* KMg(SO4)2 [P-1]: r2SCAN shifted to the HSE06 gap refractive index (589 nm, 45° from c) 0.00, index of refraction at 54° to the a-axis for a wavelength of 589 nm 1.51, index of refraction at 589 nm along a principal axis tilted 40° from b 1.57
* GdB<sub>6</sub>O<sub>9</sub>(OH)<sub>3</sub> [R3c, no. 161]: r2SCAN basal-plane hole effective mass 12 m_0, hole effective mass along the c axis 7.4 m_0
* Nb<sub>3</sub>SeICl<sub>6</sub> [P3m1, no. 156]: r2SCAN+rVV10 shifted to the HSE06 gap calculated optical absorption onset relative to E<sub>g</sub> 0.00 eV, direct optical absorption onset E<sub>onset</sub> at 10 μm⁻¹ 1.83 eV, 589 nm absorption coefficient due to k-conserving transitions 5.5 per μm, ideal solar cell efficiency for a 0.5 μm thick absorber with direct absorption only 28.0 %
* Zr2S3 [P21/m]: r2SCAN ρ × λ (worst axis) 199 ×10⁻¹⁶ Ω m²
* Zr<sub>3</sub>Ag [Pm-3n, no. 223]: r2SCAN electric field gradient V<sub>zz</sub> at Zr 12.1 ×10²¹ V/m², EFG asymmetry (Zr) 0.00, Zr quadrupolar coupling constant C<sub>Q</sub> (absolute value) 51.4 MHz, highest pure quadrupole resonance frequency of zirconium 15.4 MHz, electric field gradient V<sub>zz</sub> at Ag 0.00 ×10²¹ V/m²
* Cs<sub>3</sub>Sn<sub>2</sub>Br<sub>5</sub>Cl<sub>2</sub> [I4/mmm, no. 139]: r2SCAN+rVV10 formation energy from the elements -1.5 eV/atom
* Li2CaAt4 [C2/m]: r2SCAN+rVV10 CBM effective mass 0.38 m_0
* NaLi<sub>2</sub>ScBr<sub>6</sub> [C2, no. 5]: r2SCAN+rVV10 calculated direct gap E<sub>g</sub>^dir 3.68 eV
* magnesium perchlorate (Mg(ClO<sub>4</sub>)<sub>2</sub>) [P2<sub>1</sub>/c, no. 14]: r2SCAN average volume per atom 13 Å3/atom; vs lab value: volume = 12.82 Å³/atom (296 K, diffraction)
* NaSb [P2<sub>1</sub>/c, no. 14]: r2SCAN+rVV10 shifted to the HSE06 gap index of refraction at 5° to the a-axis for a wavelength of 589 nm 3.88, n (E ∥ b, λ = 589 nm) 3.91, refractive index at 589 nm nearly normal to the ab plane 4.02
* La<sub>2</sub>YGa [Cmcm, no. 63]: r2SCAN electric field gradient V<sub>zz</sub> at Ga 4.37 ×10²¹ V/m², EFG asymmetry (Ga) 0.91, Ga quadrupolar coupling constant C<sub>Q</sub> (absolute value) 18.1 MHz, highest pure quadrupole resonance frequency of gallium 10.2 MHz
* LiMg2Rh [Fm-3m]: r2SCAN formation energy from the elements -0.4 eV/atom
* ScMn3Si2 [P6/mmm]: r2SCAN Mn quadrupolar coupling constant C<sub>Q</sub> (absolute value) 34.9 MHz, highest pure quadrupole resonance frequency of manganese 9.67 MHz, electric field gradient V<sub>zz</sub> at Si -4.79 ×10²¹ V/m², EFG asymmetry (Si) 0.17
* MnAu<sub>2</sub> [I4/mmm, no. 139]: r2SCAN unscreened free-carrier plasma energy ħω_p 6.93 eV, minimum Drude plasma frequency over polarization directions 6.84 eV, Q<sub>LSP</sub> (−ε′/ε″) at 633 nm 0.18, fraction of incident sunlight absorbed by an opaque specimen 37 %, VLT (10 nm film) 38 %, width of the hyperbolic region 0.00 eV
* Y5Ta2O12 [C2/m]: r2SCAN average atomic basin volume of yttrium from Bader analysis 12.6 Å^3, average atomic basin volume of tantalum from Bader analysis 9.4 Å^3, average atomic basin volume of oxygen from Bader analysis 14.4 Å^3
* ThAsSe [P4/nmm, no. 129]: r2SCAN average atomic basin volume of thorium from Bader analysis 21.4 Å^3, average atomic basin volume of arsenic from Bader analysis 23.2 Å^3, average atomic basin volume of selenium from Bader analysis 28.7 Å^3